Task: estimate the optB86b-vdW result for NaScHf2O6 (sodium scandium hafnium oxide) (I-42m).
Answer: direction-averaged hole mass mh (harmonic mean) 1.256 m_e

Q: What does LDA+SOC give for rock-salt HfN ((001) in-plane biaxial strain of -1.5%)?
A: The calculated VBM–CBM gap is 0.00 eV.
Experiment gives unstrained HfN (Fm-3m) a band gap of 0 eV (a metal, no gap).